When Pb3Ge5Se2Te6 in Cm (-1% uniaxial strain along [100]) is calculated with HSE06, the calculated energy band gap is 0.77 eV. We ran HSEsol on Hg4MgSe4Te in Imm2 and found that its calculated energy band gap is 0.23 eV. When RbF in R3m is calculated with LDA, the calculated energy band gap is 5.69 eV. Measurements on RbF (Fm-3m) find a band gap of 10.4 eV. When tetragonal Zr2FePd in P4/mmm (magnetic moments in a 120° spiral) is calculated with PBEsol, the calculated energy band gap is 0.00 eV. When orthorhombic AlWTiHf2N5 in Imm2 ([010] axis strained uniaxially by +2%) is calculated with WC, the calculated energy band gap is 0.00 eV. We ran HSE06 on TaNi4Al5 in P4/mmm (+0.5% biaxial strain in the (001) plane) and found that its calculated energy band gap is 0.00 eV. We ran mTASK on rhombohedral BaLaPSe in R3m (same cell size and shape as SrLaPSe) and found that its calculated energy band gap is 1.95 eV. When Cu2ZnSnS4 in I-4 (at 16 GPa) is calculated with HSE06, the calculated energy band gap is 1.90 eV. We ran HSE06 on CdZnGe2As4 in I-4 (+1.6% uniaxial strain along [001], other dimensions held) and found that its calculated energy band gap is 0.65 eV. We ran non-SCC DFTB+LJ (tight binding) on triclinic C30H12O4 in P-1 (external pressure of 2 GPa) and found that its calculated energy band gap is 1.97 eV. In experiments on C30H12O4 (P-1), the optical gap is 2.2 eV (film, UV-vis absorption onset). We ran HSE06 on tetragonal ordered PbSe0.5Te0.5 in P4/mmm and found that its calculated energy band gap is 0.53 eV. As measured, PbSe0.5Te0.5 (alloy, Fm-3m) has a band gap of 0.3 eV (300 K, optical gap). We ran HSE06 on Cd8SeS3Te4 in Pm (at 3 GPa) and found that its calculated energy band gap is 0.92 eV. We ran LAK on tetragonal TaW7 in P4/mmm (under biaxial strain of +2% in the (100) plane, other dimensions fixed) and found that its calculated energy band gap is 0.00 eV. When monoclinic AuCl3 in P2_1/c is calculated with HLE17, the calculated energy band gap is 1.09 eV. We ran r2SCAN+rVV10 on cubic Ni2CuSn in Fm-3m (+4.5% [110]/[001] shear strain) and found that its calculated energy band gap is 0.00 eV. We ran AM05 on a sheet of AgP2BiSe6 and found that its calculated energy band gap is 1.36 eV. We ran rev-vdW-DF2 on triclinic C3H6Cl6Si3 in P-1 (external pressure of 2 GPa) and found that its calculated energy band gap is 5.09 eV. We ran WC on orthorhombic ordered Zr0.75Ti0.25Se2 in Cmmm and found that its calculated energy band gap is 0.00 eV. When orthorhombic KNbO3 is calculated with RS-DDH, the calculated energy band gap is 3.88 eV. When orthorhombic PdNi2AgIn2 in Cmmm is calculated with LAK, the calculated energy band gap is 0.00 eV. When rhombohedral In2Ga5P6Sb in R3m (under biaxial strain of +2.25% in the (0001) plane, other dimensions fixed) is calculated with HSE06, the calculated energy band gap is 0.60 eV. When cubic NpTe in Fm-3m is calculated with HSE06, the calculated energy band gap is 0.00 eV. When monoclinic Y4In2O in P2_1/m (ε_biax = -1% in the (001) plane) is calculated with SOGGA11, the calculated energy band gap is 0.00 eV. When rhombohedral MgMnRu2 in R-3m (ε_biax = +1.5% in the (0001) plane) is calculated with HSE06, the calculated energy band gap is 0.00 eV. When monoclinic V2RuIrRh8 in C2/m (+1.2% [100]/[010] shear strain) is calculated with HSE12s, the calculated energy band gap is 0.00 eV. When monoclinic C4H12Cl2PtS2 in P2_1/c is calculated with r2SCAN+D3(BJ), the calculated energy band gap is 2.82 eV. When tetragonal Cs4CrSe4 in I-42m is calculated with HSE06, the calculated energy band gap is 2.03 eV. When X2-Y2SiO5 in C2/c (ε_biax = +2% in the (001) plane) is calculated with LAK, the calculated energy band gap is 5.28 eV. As measured, unstrained Y2SiO5 (C2/c) has an optical gap of 6.69 eV (8 K). We ran HSE06 on hexagonal Hf4AlC2Se in P-6m2 and found that its calculated energy band gap is 0.00 eV. We ran SCAN on trigonal InAl5P2As4 in P3m1 and found that its calculated energy band gap is 0.97 eV. When LaSb2O4Cl in P4/mmm is calculated with HSE06, the calculated energy band gap is 1.42 eV. When tetragonal Al3Ni4 in I4/mmm is calculated with AM05, the calculated energy band gap is 0.00 eV.